[PBE0@PBE] Al₂SeTe, 2D form: calculated smallest direct gap = 3.358 eV
[PBE+D3(BJ)] Cd2SSe (P-4m2): calculated smallest direct gap = 0.782 eV
[DFT (LDA)] C₂Na₂Pt (#164): calculated smallest direct gap = 0.297 eV
[PBE0] Cl₄FeK (#14), no spin (remark: doubtful: the run may have ended in a false, metastable or unconverged electronic or spin state): calculated smallest direct gap = 3.173 eV
[optB86b-vdW] WMoSe3S (P3m1): calculated smallest direct gap = 1.042 eV
[HSE06@PBE] Ga₂InP₃ (#156): calculated smallest direct gap = 1.785 eV
[HSE06+D3(BJ)-ATM] GaN₈Sc₅Y₂ (#123): calculated smallest direct gap = 1.133 eV
[DFT-HSE06] wurtzite ClCu, +2% uniaxial strain along [1-100]: calculated smallest direct gap = 2.365 eV; vs lab value: unstrained ClCu (zincblende, F-43m): band gap 3.43 eV (4.2 K, direct)
[r2SCAN+D4] AlGaIn₄S₆, 2D form, on the lattice of AlIn4GaSe6: calculated smallest direct gap = 1.596 eV
[DFT-PBEsol] SiGe (P3m1), +0.8% biaxial strain in the (0001) plane: calculated smallest direct gap = 0.301 eV
[DFT-PBEsol] BCu₂GaS₄ (#82): calculated smallest direct gap = 1.804 eV
[PBE0@PBE] Ge7Si9 (Pm), +2.4% biaxial strain in the (010) plane: calculated smallest direct gap = 1.546 eV
[HSE06@PBE] Ba₂BiO₆Ta (#38), on the lattice of Pb2BiTaO6: calculated smallest direct gap = 1.925 eV; vs lab value: Ba2BiO6Ta (R-3): band gap 3.2 eV (film, 40 nm, optical absorption)
[HSE06@PBE] AlGa₂N₄Y (#111): calculated smallest direct gap = 3.403 eV
[DFT-PBE] half-Heusler FeSbTa: calculated smallest direct gap = 1.497 eV
[GW (G₀W₀@PBE)] R-Nb₂O₅: calculated smallest direct gap = 4.367 eV; vs lab value: Nb2O5 (orthorhombic, Pbam): band gap 3.5 eV
[DFT-PBE] Ge₅Si₆Sn (#8), +3% shear strain between [010] and [100]: calculated smallest direct gap = 0.199 eV
[r2SCAN+rVV10] MoTe₄W (#187): calculated smallest direct gap = 1.011 eV
[HSE06@PBE] Al₂AsSb (#156), +1% biaxial strain in the (0001) plane: calculated smallest direct gap = 0.844 eV
[DFT-PBEsol] F₆LaSc (#10): calculated smallest direct gap = 4.852 eV
[DFT-HSE06] Pt₃Se₈Sn, 2D form: calculated smallest direct gap = 2.021 eV
[PBE0@PBE] SnGeSi10 (Cm): calculated smallest direct gap = 1.510 eV
[rev-vdW-DF2] AgPS3 (C2/m): calculated smallest direct gap = 1.638 eV
[PBE0] wurtzite BP (P63mc): calculated smallest direct gap = 4.342 eV; vs lab value: BP (F-43m): smallest direct gap 4.25 eV (film, photo- and electroreflectance)